Computed values

Crystal	Symmetry	Theory	Result	measured
HoPtGe	Pnma	r2SCAN meta-GGA	states at the Fermi level per eV per atom of its element (Ho 5d) 0.46; states at the Fermi level per eV per atom of its element (Pt 5d) 0.23; states at the Fermi level per eV per atom of its element (Ge 4s) 0.025; states at the Fermi level per eV per atom of its element (Ge 4p) 0.35	-
monoclinic MgV4O8	Cm, no. 8	r2SCAN+U	mean Bader charge (Mg) 1.76 e; mean Bader charge (V) 2.07 e; mean Bader charge (O) -1.25 e	-
rhombohedral K3Y3TeS8	R-3m, no. 166	r2SCAN+rVV10	electron mass (in the ab plane) 0.39 m_e; electron mass (along c) 1.3 m_e	-
triclinic Ag3Cr(NH3)6(CN)6·2H2O	P-1, no. 2	r2SCAN+rVV10	electron mass (at 19° from [01−1]) 3.1 m_e; electron mass (at 22° from [111]) 4.0 m_e; electron mass (at 19° from the normal to the bc plane) 12 m_e	-
orthorhombic Ca4RhCu3	Pmm2, no. 25	r2SCAN meta-GGA	interband ε2 (0.5 eV) 57; interband ε2 (0.75 eV) 40; interband ε2 (1 eV) 26; interband ε2 (1.25 eV) 20; interband ε2 (1.5 eV) 15; interband ε2 (2 eV) 13	-
tetragonal EuNi2B2C	I4/mmm, no. 139	r2SCAN meta-GGA	interband ε2 (0.5 eV) 42; interband ε2 (0.75 eV) 37; interband ε2 (1 eV) 26; interband ε2 (1.25 eV) 24; interband ε2 (1.5 eV) 22; interband ε2 (2 eV) 18	-
monoclinic zinc molybdate	C2/c, no. 15	r2SCAN+rVV10	mean Bader basin volume (Zn) 9.5 Å³; mean Bader basin volume (Mo) 9.0 Å³; mean Bader basin volume (O) 12.9 Å³	-
tetragonal YIr2PdB	P4/mmm, no. 123	r2SCAN meta-GGA	mean Bader charge (Y) 1.82 e; mean Bader charge (Ir) -0.76 e; mean Bader charge (Pd) -0.34 e; mean Bader charge (B) 0.03 e	-
SrZr3N4	P63/mmc	r2SCAN meta-GGA	interband ε2 (0.5 eV) 8.8; interband ε2 (0.75 eV) 5.3; interband ε2 (1 eV) 28; interband ε2 (1.25 eV) 18; interband ε2 (1.5 eV) 12; interband ε2 (2 eV) 1.4	-
Heusler Rh2MnGe	Fm-3m	r2SCAN+SOC	spin magnetisation 1.06 T	saturation moment per atom = 1.16 μB (L2_1 Heusler)
tetragonal TiV5W4	P4/mmm, no. 123	r2SCAN meta-GGA	mean Bader charge (Ti) 0.75 e; mean Bader charge (V) 0.51 e; mean Bader charge (W) -0.83 e	-
LaYS3	Pnma	HSE06 hybrid DFT	calculated band gap 3.26 eV	LaYS3 (P21/m): band gap = 2.0 eV (at an unstated temperature)